First-principles data

Crystal & Symmetry & System & Functional & Remark & Top optical phonon [cm-1] & experiment \\
\hline
Cu₆WZr & No. 25 & - & MACE-MPA-0 (machine-learned potential) & without LO-TO splitting & 206 & - \\
WMoO6 & P4/nmm & +1% biaxial strain in the (110) plane, other dimensions held & PET-MAD-S 1.6 (machine-learned potential) & without LO-TO splitting & 1006 & - \\
NaTlSb2S4 & C2/m & - & PET-OMAD-S (machine-learned potential) & without LO-TO splitting & 255 & - \\
PbZnSe2 & R-3m & - & PET-MAD-S 1.6 (machine-learned potential) & without LO-TO splitting & 171 & - \\
SnTa₂Zn & No. 47 & +1.6% biaxial strain in the (001) plane, other dimensions held & PET-OMAD-S (machine-learned potential) & without LO-TO splitting & 190 & - \\
AlInSb₂ & No. 156 & on the lattice of InGaSb2 & DFT (PBEsol) & without LO-TO splitting & 307 & - \\
GaInN₂ & No. 166 & - & DFT (PBEsol) & without LO-TO splitting & 562 & - \\
Se₂Te₃Zn₅ & No. 8 & - & SevenNet-0 (machine-learned potential) & without LO-TO splitting & 188 & - \\
orthorhombic PtSi & Pnma & at 6 GPa & PET-MAD-S 1.6 (machine-learned potential) & without LO-TO splitting & 400 & - \\
Al₂BaO₆Ti & No. 44 & - & SevenNet-0 (machine-learned potential) & without LO-TO splitting & 826 & - \\
ZnSiN₂ (zinc silicon nitride) & No. 187 & - & DFT-LDA & without LO-TO splitting & 755 & - \\
Th5Sb3 & P63/mcm & - & DFT (PBEsol) & without LO-TO splitting & 165 & - \\
C₂NbZr & No. 123 & - & DFT-LDA & without LO-TO splitting & 636 & - \\
PbSi & No. 216 & - & PET-OMat-S (machine-learned potential) & without LO-TO splitting & 274 & - \\
GaP (gallium monophosphide) & - & - & PW91 & without LO-TO splitting & 353 & highest zone-centre phonon 365 cm⁻¹ (zincblende, quoted experimental phonon frequency) \\
Ge₃Pt₄Si & No. 6 & - & PET-MAD-S 1.6 (machine-learned potential) & without LO-TO splitting & 348 & - \\